First-principles data

| formula | space group | system | observed | method | remark | result |
|---|---|---|---|---|---|---|
| SnC12Si | R3m | - | - | PET-OMat-S (machine-learned potential) | - | C11 585.5 GPa; C12 87.95 GPa; C13 39.55 GPa; C33 85.13 GPa; C44 -626.3 GPa |
| monoclinic Ti6C3S2 | C2/m | -1% biaxial strain in the (100) plane | - | DFT-r2SCAN | - | DOS near E_F (about ±0.4 eV) 0.486 states/eV per atom; total energy per atom referenced to zero strain 2.499 meV/atom; average in-plane normal stress (+ tensile, − compressive) -3.062 GPa |
| triclinic CuAgAl2Te4 | P1 | +3% biaxial strain in the (001) plane, other dimensions held | - | DFT-r2SCAN | - | calculated E_g (direct) 0.280 eV |
| hexagonal ScPdGa | P-62m | - | - | PET-OMat-S (machine-learned potential) | - | lowest optical phonon frequency at Γ (imaginary shown as negative) 96.43 cm-1 |
| rhombohedral SrLa2ZrO6 | R-3 | - | - | SevenNet-l3i5 (machine-learned potential) | - | ΔH_f -3.27 eV per atom |
| monoclinic CuNbO3 | P2_1/c | -2% biaxial strain in the (001) plane | unstrained CuNbO3 (C2/m): volume = 13.54 Å³/atom (diffraction) | MACE-MPA-0+D3(BJ) (machine-learned potential) | - | cell volume per atom 11.2 Å³/atom |
| tetragonal Ti2CuAl2 | I4mm | - | - | DFT-r2SCAN | - | unit-cell edge length a 2.848 Å; c 18.46 Å; density ρ 4.728 g/cc; ⟨d_NN⟩ 2.673 Å; shortest Al nearest-neighbour distance 2.522 Å; longest Al bond length in the first coordination shell 2.848 Å |
| monoclinic In2F3 | C2/m | - | - | DFT-PBEsol | - | calculated band gap E_g 1.01 eV |
| hexagonal Y2ZrCu6 | P6/mmm | - | - | AM05 | - | calculated band gap E_g 0.00 eV |
| rhombohedral In2B2Al3As7 | R3m | -2% biaxial strain in the (0001) plane | - | DFT (LDA) | - | cell volume per atom 20.5 Å³/atom |
| FeCo3Ni4 | Immm | -0.8% biaxial strain in the (100) plane | - | MACE-MPA-0 (machine-learned potential) | - | cell volume per atom 11.0 Å³/atom |
| orthorhombic Ge2N2O | Cmc2_1 | - | volume = 13.68 Å³/atom (diffraction) | DFT-r2SCAN | - | cell volume per atom 13.8 Å³/atom |
| tetragonal Mg2BeZn2Te5 | I-4m2 | -2.4% uniaxial strain along [110] | - | DFT-PBEsol | - | total energy per atom referenced to zero strain 1.882 meV/atom; σ (uniaxial, tension positive) -0.794 GPa |
| triclinic C12H4I4O2S4 | P-1 | at 3 GPa | C12H4I4O2S4 (P-1) at ambient pressure: volume = 17.76 Å³/atom (300 K, diffraction) | HSE06+D3(BJ) | - | cell volume per atom 14.4 Å³/atom |
| Fe4CoNi15 | P4/mmm | at 6 GPa | - | DFT-PBEsol | - | calculated band gap E_g 0.00 eV |
| MgTiVO4 | Cm | - | - | DFT-PBEsol | not the ground state | ΔH_f -2.66 eV per atom |